Computed values

With r²SCAN, we obtain for LiNaO₂Rb₂ (P4/nmm, tetragonal) a mean atomic volume of 16 Å³ per atom.

With r²SCAN, we obtain for As₂Cs₂Ni (Pmma, orthorhombic) a mean atomic volume of 36 Å³ per atom.

Calculations on Bi₂Li₃Tb (P3̄m1, trigonal) with r²SCAN yield a mean atomic volume of 23 Å³ per atom. In experiments on it, the volume is 22.48 Å³/atom (200 K, diffraction).

With PBE, we obtain for GeO₆Si₂ (C2, monoclinic) a mean atomic volume of 14 Å³ per atom.

With r2SCAN+U, we obtain for LuO₄V (Cmcm, orthorhombic) a mean atomic volume of 14 Å³ per atom. In the lab, LuO4V (I41/amd) shows a volume of 12.80 Å³/atom (298 K, diffraction).

With r2SCAN+rVV10, we obtain for argyrodite-type INa₆PS₅ a mean atomic volume of 28 Å³ per atom.

With HSE06, we obtain for Ag2SrSiTe4 (I-42m) a mean atomic volume of 31 Å³ per atom.

With r2SCAN+U, we obtain for B₂CaO₄ (C2/c, monoclinic) (NM calculation) a mean atomic volume of 9 Å³ per atom. In experiments on B2CaO4 (Pccn), the volume is 10.35 Å³/atom (diffraction).

With HSE06, we obtain for Hf₂N₂S (P3̄m1, trigonal) a mean atomic volume of 14 Å³ per atom.

With r2SCAN+rVV10, we obtain for MoO₂Rb₂S₂ (C2/c, monoclinic) a mean atomic volume of 25 Å³ per atom.

Calculations on Cs₃IO₄ (Imm2, orthorhombic) with r2SCAN+rVV10 yield a mean atomic volume of 24 Å³ per atom.

Calculations on Pt₃S₄Tl₂ (C2/m, monoclinic) with r2SCAN+rVV10 yield a mean atomic volume of 22 Å³ per atom.